Simulation summary

Ba2RaAl3Si3H3 (space group R3) by SCAN0 -> theoretical band gap 2.0 eV
orthorhombic IrY$_{3}$ (space group Pnma), (1 0 0)-oriented surface, 10.7 Å thin film by r2SCAN+SOC -> theoretical band gap 0.0 eV [measured: bulk IrY3 (Pnma): band gap = 0 eV (metallic, no gap)]
Ag5Al3, (100) film, about 9 Å thick ({103} on the underlying tetragonal axes), with Au for the outermost Ag by DFT-HSE06 -> theoretical band gap 0.0 eV
MgZn3S2Se2 (space group Pm) by DFT-PBEsol -> theoretical band gap 1.7 eV
cubic Rh$_{3}$Sc (space group Pm$\bar{3}$m) by HISS -> theoretical band gap 0.0 eV
triclinic Zr$_{4}$HfN (space group P$\bar{1}$), (1 1 0)-oriented surface, 7.4 Å thin film by HSE03 -> theoretical band gap 0.0 eV
Na2MgSnSe4 (space group I-4), (100) surface, 13.8 Å film by DFT-HSE06 -> theoretical band gap 2.6 eV
monoclinic InPS$_{2}$Se$_{2}$ (space group C2), (1 0 0)-oriented surface, 5.9 Å thin film by DFT (LDA) -> theoretical band gap 0.9 eV
orthorhombic ordered Cd$_{0.5}$Hg$_{0.5}$S (space group Pna2$_{1}$), (1 0 0)-oriented surface, 3.6 Å thin film by sX-LDA -> theoretical band gap 2.1 eV
tetragonal PtFe$_{2}$Ta (space group I$\bar{4}$m2) by DFT-HSE06 -> theoretical band gap 0.0 eV
Ba3SrNi2O8 (space group Amm2) by DFT-HSE06 -> theoretical band gap 0.0 eV
TaNbPd (space group P4/nmm), (100) surface, 8.2 Å film by r2SCAN+SOC -> theoretical band gap 0.0 eV
Ag2Cu3Al2 (space group C2/m), (001) surface, 13.8 Å film by DFT-r2SCAN -> theoretical band gap 0.0 eV
tetragonal PtRuTa$_{2}$ (space group I4/mmm), (1 0 0)-oriented surface, 4.0 Å thin film by HISS+SOC -> theoretical band gap 0.0 eV
orthorhombic Pd$_{5}$PtGeSi$_{2}$ (space group Amm2) by DFT (LDA) -> theoretical band gap 0.0 eV
rhombohedral Ni$_{2}$Fe$_{2}$Mn (space group R$\bar{3}$m), (0001)-oriented surface, 12.0 Å thin film by HISS -> theoretical band gap 0.0 eV
tetragonal Bi$_{2}$Ni$_{2}$TiMg (space group I$\bar{4}$2d) by r2SCAN0 -> theoretical band gap 1.1 eV
hexagonal InAuZr (space group P$\bar{6}$2m), (10$\bar{1}$0)-oriented surface, 12.4 Å thin film by r2SCAN+SOC -> theoretical band gap 0.0 eV
tetragonal Ga$_{2}$MoNb$_{2}$ (space group P4/mbm) by HISS -> theoretical band gap 0.0 eV
trigonal tin ditelluride (space group P$\bar{3}$m1), (0001)-oriented surface, 11.3 Å thin film by DFT-HSE06 -> theoretical band gap 0.0 eV
monoclinic Ta$_{2}$Te$_{2}$Se (space group C2/m) by rVV10 -> theoretical band gap 0.0 eV
Y2PdSe (space group R-3m), (11-20) surface, 3.9 Å film by DFT-PBEsol -> theoretical band gap 0.0 eV
Y3Au2Ge4 (space group C2/m), (110) surface, 8.0 Å film by DFT-PBEsol -> theoretical band gap 0.0 eV
cubic AuHf$_{4}$S$_{8}$ (space group F$\bar{4}$3m), (0 0 1)-oriented surface, 15.6 Å thin film by DFT-HSE06 -> theoretical band gap 0.0 eV